Calculated properties

Experiment gives LaLuO3 (Pnma) an optical gap of 5.6 eV (at an unstated temperature, on a single crystal). With r²SCAN, we obtain for LaLuO3 (Pnma) (+2% biaxial strain in the (001) plane, other dimensions held) a calculated band gap of 4.69 eV.
With GGA-PBEsol, we obtain for ScIn2S4 (Imma) a bulk modulus of 63 GPa.
With GGA-PBEsol, we obtain for Ti₃Ni (P4/mmm, No. 123) a lowest optical phonon at the zone centre (negative if imaginary) of 156.1 cm⁻¹.
With GW (G0W0@r²SCAN), we obtain for Cd₃Sc₃As₃Se₂S (Cm, No. 8) a calculated band gap of 2.34 eV.
With MS2, we obtain for 2H-YCuO₂ (P6₃/mmc, No. 194) (remark: doubtful: it includes the strain energy of another functional's geometry) a formation energy of -2.40 eV/atom.
With r²SCAN+rVV10, we obtain for HfRu₂B₂ (I4/mmm, No. 139) a volume of 11.9 Å³/atom.
With PBE0, we obtain for Ga₂SSe₂ (Cc, No. 9) a calculated smallest direct gap of 3.284 eV.
With r²SCAN, we obtain for HfTi₃Si₂C₆ (P3m1, No. 156) (+0.75% biaxial strain in the (0001) plane) (remark: without LO-TO splitting) a highest zone-center phonon of 810 cm-1.
With r²SCAN, we obtain for In₂B₃N₅ (I4̄m2, No. 119) (at 2 GPa) (remark: without LO-TO splitting) a highest zone-center phonon of 1050 cm-1.
Measurements on WSi2 (I4/mmm) find a highest zone-centre phonon of 450 cm⁻¹ (film, Raman scattering). Calculations on hexagonal WSi₂ (P6₂22, No. 180) (+0.8% uniaxial strain along [11-20]) with r²SCAN (remark: without LO-TO splitting) yield a highest zone-center phonon of 423 cm-1.
With GGA-PBEsol, we obtain for BaSrPdSi (R3m) (remark: without LO-TO splitting) a highest zone-center phonon of 274 cm-1.
With r²SCAN, we obtain for YbNi₄Cd (F4̄3m, No. 216) (remark: without LO-TO splitting) a highest zone-center phonon of 301 cm-1.
Calculations on BeMg₃S₄ (P4̄3m, No. 215) with r²SCAN yield a formation energy of -1.50 eV/atom.
With r²SCAN+D3(BJ)-ATM, we obtain for BaBiSbO6 (P312) (remark: without LO-TO splitting) a highest zone-center phonon of 643 cm-1.
With r²SCAN, we obtain for MgBe3Se4 (P63mc) a mean lattice thermal conductivity at 300 K of 21.89 W/(m K), a lattice thermal conductivity across the c axis at 300 K of 20.36 W/(m K), a lattice thermal conductivity along the c axis at 300 K of 24.95 W/(m K) and a mean lattice thermal conductivity at 300 K with a single isotope of each element of 24.24 W/(m K).
Calculations on La₂AgAu (R3̄m, No. 166) with WC yield a lowest optical phonon at the zone centre (negative if imaginary) of 64.28 cm⁻¹.